Formula	Space group	System	Theory	Remark	Result	experiment
trigonal Nb2Fe	P-3m1	at 2.5 GPa	r2SCAN	-	V/N 15.1 Å^3/atom	-
monoclinic ordered Hg0.75Zn0.25Se0.25Te0.75	Cm	-	r2SCAN	-	average distance between Hg and its 4 nearest neighbours 2.798 Å	-
monoclinic K2Na2GeO4	C2/m	-	r2SCAN	-	effective mass of electrons 0.37 m_0	-
Cu2Ti4SbP5	Fmm2	-	r2SCAN	doubtful	energy of mixing ΔE_mix (reference states: CuTi2Sb3 and CuTi2P3, both in space group P-4m2) 74.04 meV atom⁻¹	-
orthorhombic Zr2CN	Pmmn	on the lattice of Nb2CN	HISS	-	calculated band gap 0.00 eV	-
cubic NbO	Pm-3m	at 10 GPa	HSE03	-	DOS within ~0.2 eV of EF 0.275 states/eV per atom	-
MnFe2Si3	Cmmm	on the lattice of MnFe2Ge3	r2SCAN	without LO-TO splitting	ω_max(Γ) 347 cm-1	-
monoclinic Ba2BiSbO6	-	+3% uniaxial strain along [100], other dimensions held	TASK	-	calculated Eg^dir 3.653 eV	-
TiZn2Si	P4/mmm	+2% biaxial strain in the (001) plane, other dimensions held	MACE-MPA-0 (machine-learned potential)	-	strain energy Es 10.43 meV atom⁻¹; avg. in-plane stress (+ = tension) 5.522 GPa	-
hexagonal MgGeSe2	P63mc	-	rVV10	without LO-TO splitting	ω_max(Γ) 302 cm-1	-
monoclinic In2AlGa3P4Sb2	Cm	-	PET-OMat-S (machine-learned potential)	-	G_Hill 29.89 GPa; E_VRH 75.85 GPa; max. Γ phonon freq. (computed cell) 399.8 cm-1; energy of mixing ΔE_mix (reference states: InGa2P2Sb and InAl2P2Sb, both in space group Cm) 8.675 meV atom⁻¹; polycrystalline Poisson's ratio ν (Hill average) 0.269; Vickers hardness predicted by an empirical model 4.514 GPa	-
ZrTiCo2Cu2In2	P-4m2	-0.8% biaxial strain in the (110) plane	HSE12s+SOC	-	calculated band gap 0.00 eV	-
monoclinic Ti6Al3C2N	Cm	-	HSE06	-	lowest optical phonon frequency at Γ (imaginary shown as negative) 175.0 cm-1	-
trigonal Cs2PdF6	P-3m1	at 20 GPa	PBEsol	-	lowest optical phonon frequency at Γ (imaginary shown as negative) 100.7 cm-1; average electronic part of the relative permittivity 3.689; directionally averaged long-wavelength refractive index 1.921; refractive index difference ne − no 0.009	-
Ta2Ti2GeSi	P4mm	-	PBEsol	without LO-TO splitting	ω_max(Γ) 419 cm-1	-
monoclinic B2Al2NAsP2	C2	-	r2SCAN	-	effective mass of electrons 0.29 m_0	-
tetragonal FrInO2	I-42d	-1% uniaxial strain along [100]	SCAN+rVV10	-	V/N 21.3 Å^3/atom	-
hexagonal CuZnAs	P63mc	-	HSE06	-	elastic stiffness coefficient c44 20.36 GPa; polycrystalline Poisson's ratio ν (Hill average) 0.315; longitudinal sound speed in the polycrystalline material 4.336 km s⁻¹; transverse elastic wave velocity in the polycrystal 2.252 km s⁻¹; elastic Debye temperature θD 285.5 K	-
triclinic ordered SrZn0.75Hg0.25As	P1	-	r2SCAN	-	effective mass of electrons 0.38 m_0	-
rhombohedral RuAuF6	R-3	-	vdW-DF-C09	not the ground state; doubtful: it includes the strain energy of another functional's geometry	formation enthalpy -1.49 eV per atom	-
orthorhombic GaAl2Sb3	Imm2	-	r²SCAN+SOC	-	formation enthalpy -0.25 eV per atom	-
6H-ZnS	-	-	r2SCAN	without LO-TO splitting	ω_max(Γ) 341 cm-1	ZnS (F-43m): highest zone-centre phonon = 277 cm⁻¹ (Raman scattering at room temperature)
cubic Sc3FeO	Pm-3m	-	MACE-MPA-0 (machine-learned potential)	-	V/N 17.5 Å^3/atom	-
monoclinic ordered LiBa0.5Ca0.5Sb0.75As0.25	Cm	-	HSE06	-	V/N 26.8 Å^3/atom	-
LuAsO4	P4/nbm	-	PBEsol	-	low-frequency dielectric constant 13.1	-
trigonal Hf2SnSSe5	P3m1	-	HSE06+D3(BJ)	-	calculated band gap 1.00 eV	-
rhombohedral HgSnF6	R-3	-	vdW-DF2	-	V/N 16.0 Å^3/atom	-
tetragonal ordered RhIn0.2Al0.8	P4/mmm	-	HSE06	-	DOS within ~0.2 eV of EF 0.211 states/eV per atom	-
tetragonal Ge13C	I-4m2	-	HSE06	-	V/N 21.2 Å^3/atom	-
orthorhombic MgHgZnTe3	Pmm2	-	PBEsol	-	V/N 31.8 Å^3/atom	-
NaZr2SbTe2	R-3m	-	r2SCAN	-	lowest optical phonon frequency at Γ (imaginary shown as negative) 74.28 cm-1	-
tetragonal LiCuGa2Se4	I-4	-	PBEsol+D3(BJ)	-	calculated band gap 0.90 eV	-